Crystal  Symmetry  System  Theory  Theoretical band gap [eV]  measured
KYTe2  R-3m  (10-10) slab, 7.7-Å-thick slab  SCAN+rVV10  0.68  -
Sr2IrAuIn4  Amm2  (010) slab, 4.5-Å-thick slab  hybrid DFT (HSE06)  0.00  -
Zr5Mo  P-1  -  hybrid DFT (HSE06)  0.00  -
YbCu2Si2  I4/mmm  (100) surface, 5.9 Å film  hybrid DFT (HSE06)  0.00  bulk YbCu2Si2 (I4/mmm): band gap 0 eV (a metal, no gap)
CaRhZn  Pnma  (110) slab, 11.1-Å-thick slab  r²SCAN+rVV10  0.00  -
indium orthoarsenate  I41/amd  -  DFT (r2SCAN)  2.57  -
ZrSe2I2  C2/m  sheet, 3 layers  HSE03+SOC  1.72  -
Zr2Ti2Al3  Cmmm  -  TM  0.00  -